Calculated properties

Within HSE06@PBE, a (10-10)-oriented 4H-silicon carbide surface (space group P63mc) (film thickness: 10.7 Å, termination: H) is found to have an electron affinity (EA) of 2.02 eV.

The (110) surface of rutile GeO2 (space group P42/mnm) (12.5 Å film) was studied in revPBE+D3(BJ), where its electron affinity (EA) equals 6.15 eV.

Within LDA, a (11-20)-oriented rhombohedral MgZnO2 surface (space group R3m) (film thickness 8.0 Å) is found to have an electron affinity (EA) of 3.88 eV.

Within PBEsol, a (110)-oriented orthorhombic Ga2AlSb3 surface (space group C2221) (film thickness 17.4 Å) is found to have an electron affinity (EA) of 4.10 eV.

Within HSE06, a (111) film of strontium hydride (SrH2) (around 10 angstroms thick, outermost hydrogen swapped out for bromine) is found to have an electron affinity (EA) of 4.32 eV.

The (11-20) surface of Pb2SeTe (space group R-3m) (4.5 Å film) was studied in PBE, where its electron affinity (EA) equals 3.47 eV.

a (100)-oriented monoclinic TaNO surface (space group C2/m) (film thickness 6.2 Å) was studied in HSE06@PBE, where its electron affinity (EA) equals 4.31 eV.

Within r²SCAN, a sheet of arsenic selenide (As2Se3) is found to have an electron affinity (EA) of 3.71 eV.

A neutral S-on-Hf antisite defect (S_Hf) in a sheet of hafnium disulfide (HfS2) (calculated in a cell of 36 atoms) was studied in PBE (remark: doubtful), where its electron affinity (EA) equals 4.94 eV.

Within LDA, the (110) surface of Na3Cl2Br (space group I4/mmm) (8.6 Å film) is found to have an electron affinity (EA) of 2.30 eV.

Within LDA, a sheet of orthorhombic GeS (space group Pnma) (3 layers) is found to have an electron affinity (EA) of 3.97 eV. As measured, GeS (Pnma) has an electron affinity of 4.11 eV (photoemission ionisation energy minus band gap).

Within PW91, the (11-20) surface of CdHgSe2 (space group P3m1) (6.5 Å film) is found to have an electron affinity (EA) of 3.93 eV.

A (110) film of mercury telluride (HgTe) (around 7 angstroms thick, outermost tellurium swapped out for selenium) was studied in PBE, where its electron affinity (EA) equals 4.85 eV.

A sheet of CdI2-type hafnium diselenide (2-layer) was studied in HSE06@PBE, where its electron affinity (EA) equals 4.68 eV.

Within PBE0@PBE, a sheet of NaGeI3 (space group P21/m) (1 layer) is found to have an electron affinity (EA) of 2.54 eV.

Within HSE06, a sheet of Ge4H (with F for the outermost H) is found to have an electron affinity (EA) of 6.84 eV.